Simulation summary

NaCl-type GdN | DFT-PBEsol | magnetic moment 3.50 μB per atom; vs experiment: saturation moment per atom = 3.3 μB (0 K)
TiNbCo2 [#123] | DFT-PBE | magnetic moment 0.62 μB per atom
MnPdGe [#189] | DFT-PBEsol | magnetic moment 1.12 μB per atom; vs experiment: saturation moment per atom = 1.167 μB (powder, 6 K, saturation magnetization)
WMn(010) slab [#65], 12.8 Å thick | DFT-PBEsol | magnetic moment 0.63 μB per atom
CdCoF4(010) slab [#65], 6.9 Å thick | RPBE | magnetic moment 0.50 μB per atom
H2CoO2 [#164], two-dimensional crystal, 1L | DFT-HSE06 | magnetic moment 0.60 μB per atom
CoCu [#123] | revTPSS | magnetic moment 0.87 μB per atom
RhCo(11-20) slab [#187], 5.2 Å thick | DFT-PBE | magnetic moment 1.47 μB per atom
hexagonal FeSe(11-20) slab, 7.7 Å thick | DFT (LDA) | magnetic moment 1.34 μB per atom
CoPd, (001) film, about 9 Å thick ({311} on the underlying cubic axes), with Rh for the outermost Pd | DFT-PBEsol | magnetic moment 1.29 μB per atom
VO2, thin (100)-oriented layer, roughly 11 angstroms thick | vdW-DF-cx | magnetic moment 0.34 μB per atom
L10 PtFe [P4/mmm], (110) surface, 7.6 Å film | AM05 | magnetic moment 1.71 μB per atom
VSnSSe3 [#8] | DFT-PBE | magnetic moment 0.10 μB per atom
TaV3Zr4C4N4 [#156] | DFT-PBEsol | magnetic moment 0.08 μB per atom
CdCl2-type CoCl2, two-dimensional crystal, 4-layer | rev-vdW-DF2 | magnetic moment 1.00 μB per atom
Ta2C, thin (10-10)-oriented layer, thickness ~8 Å, V replacing the outermost Ta atoms | DFT-PBEsol | magnetic moment 0.33 μB per atom
Mg4CoNi [C222] | DFT-PBEsol | magnetic moment 0.13 μB per atom
FePt2Hg [#123] | DFT (LDA) | magnetic moment 0.90 μB per atom
Fe2Ni(10-10) slab [#164], 7.0 Å thick | DFT-PBEsol | magnetic moment 1.93 μB per atom
L12 CuNi3(111) slab, 8.1 Å thick | DFT-r2SCAN (remark: doubtful) | magnetic moment 0.47 μB per atom
CoNi(11-20) slab [#166], 3.7 Å thick | r²SCAN+rVV10 | magnetic moment 1.37 μB per atom
AlFe [Pm-3m], (110) surface, 4.0 Å film | DFT-PBEsol | magnetic moment 1.02 μB per atom
AuCrO2(11-20) slab [#166], 9.1 Å thick | vdW-DF-C09 | magnetic moment 0.75 μB per atom
Sr2MnO4, thin (001)-oriented layer, thickness ~12 Å, Pb replacing the outermost Sr atoms | DFT-r2SCAN | magnetic moment 0.43 μB per atom
Fe2CoPd [P4/mmm], (110) surface, 5.8 Å film | DFT-PBE | magnetic moment 1.99 μB per atom
CdMnSSe(11-20) slab [#160], 7.6 Å thick | DFT-PBE (remark: not the ground state) | magnetic moment 1.24 μB per atom
BaSrLaRuO6 [R3] | DFT (LDA) | magnetic moment 0.30 μB per atom
WMoIrCo5 [#38] | DFT-r2SCAN | magnetic moment 0.46 μB per atom
CoPdNi(11-20) slab [#156], 7.8 Å thick | vdW-DF2 | magnetic moment 0.94 μB per atom
1T-CrTe2 [#164], two-dimensional crystal, 1L | r²SCAN+rVV10 | magnetic moment 0.84 μB per atom
IrCo2(001) slab [#15], 10.4 Å thick | DFT-PBE | magnetic moment 1.29 μB per atom
CoBr2, sheet | DFT (LDA) | magnetic moment 1.00 μB per atom